Calculated properties

Formula & Space group & Theory & Volume [Å³ per atom] & experiment \\
\hline
HgGd$_2$O$_4$ & P-3m1 & r2SCAN meta-GGA & 16.5 & - \\
CdCu$_2$GeTe$_4$ & I-42m & r2SCAN+rVV10 & 28.2 & - \\
CuCo$_4$Ti$_3$ & R-3m & r2SCAN meta-GGA & 12.5 & - \\
H$_{12}$O$_4$AgHfF$_{12}$ & P-1 & r2SCAN+rVV10 & 9.7 & - \\
Zn8Ta15WN32 & Cm & r2SCAN meta-GGA & 11.9 & - \\
Ga$_8$PdGe$_3$Br$_{32}$ & C2/m & rev-vdW-DF2 & 32.3 & - \\
V$_2$CaO$_4$ & P2$_1$/c & r2SCAN+U & 10.6 & V2CaO4 (Pnma): volume = 10.54 Å³/atom (diffraction) \\
CuYTe$_2$ & P3m1 & r2SCAN+rVV10 & 27.7 & - \\